Measurements on NaH (Fm-3m) find a highest zone-centre phonon of 500.3 cm⁻¹ (powder, zone-centre TO phonon). According to GGA-PBEsol, rock salt NaH (remark: without LO-TO splitting) has a highest Γ-point phonon frequency of 528 1/cm.

According to GGA-PBEsol, CaMg2Bi2 [P-3m1] (remark: without LO-TO splitting) has a highest Γ-point phonon frequency of 233 1/cm.

According to GGA-PBEsol, ordered AlP₀.₅Sb₀.₅ [No. 160] (remark: without LO-TO splitting) has a highest Γ-point phonon frequency of 414 1/cm.

At the GGA-PBEsol level, MoTiC [No. 156] (remark: without LO-TO splitting) shows a highest Γ-point phonon frequency of 674 1/cm.

At the GGA-PBE level, fluorite-type CoSi2 [Fm-3m] (at 10 GPa) (remark: without LO-TO splitting) shows a highest Γ-point phonon frequency of 364 1/cm.

At the PET-OMat-S (machine-learned potential) level, Al₂InScN₄ [No. 160] (remark: without LO-TO splitting) shows a highest Γ-point phonon frequency of 693 1/cm.

At the GGA-PBEsol level, VTaC₂ [No. 164] (remark: without LO-TO splitting) shows a highest Γ-point phonon frequency of 658 1/cm.

According to PET-OMAD-S (machine-learned potential), 2H-CoAgO₂ [No. 194] (remark: without LO-TO splitting) has a highest Γ-point phonon frequency of 647 1/cm.